1. FeNbO6Pb2 in P4/mmm, tetragonal, biaxial ε∥ = +0.8%, (001) plane: PBEsol theoretical bandgap 0.00 eV [experimental value: unstrained PbFe0.5Nb0.5O3 (perovskite, Cm): band gap = 2.67 eV (ceramic)]
2. HfO5W in Pm, monoclinic, biaxial ε∥ = +4.5%, (100) plane: WC theoretical bandgap 0.00 eV
3. AlCu2Ti in P4/mmm, tetragonal: LDA theoretical bandgap 0.00 eV
4. Hf2O8PbSi in P3m1, trigonal: HSE06@PBE theoretical bandgap 3.10 eV
5. α-BiFeO3, at 6 gigapascals: r²SCAN theoretical bandgap 1.77 eV
6. AlB3N2P2 in P3m1, trigonal, biaxial ε∥ = -1.2%, (0001) plane: r²SCAN+D3(BJ) theoretical bandgap 0.00 eV
7. Rb3TiF7 in P4/mbm: PBE+D2 theoretical bandgap 3.13 eV
8. GeS2Sn, sheet, with the lattice vectors of SnGeSe2: LDA (VWN) theoretical bandgap 1.50 eV
9. LaZn2 in Imma: AM05 theoretical bandgap 0.00 eV
10. CrN3TaW in P3m1, trigonal: r²SCAN+rVV10 theoretical bandgap 0.00 eV
11. SrCdHf2O6 in Fm-3m: PBE0 theoretical bandgap 1.94 eV
12. Ge3Si2Sn5 in Cm, monoclinic: r²SCAN theoretical bandgap 0.00 eV
13. In3Ga2AlP6 in Cm: HSE06@PBE theoretical bandgap 1.97 eV
14. AlCuTa in Amm2, orthorhombic, at 6 gigapascals: BLYP theoretical bandgap 0.00 eV
15. Al3As2GaP2 in Pm, monoclinic: HSE06 theoretical bandgap 2.16 eV
16. C7PbSi4 in P-6, hexagonal, [1-100] axis strained uniaxially by -1.5%: HSE06@PBE theoretical bandgap 0.71 eV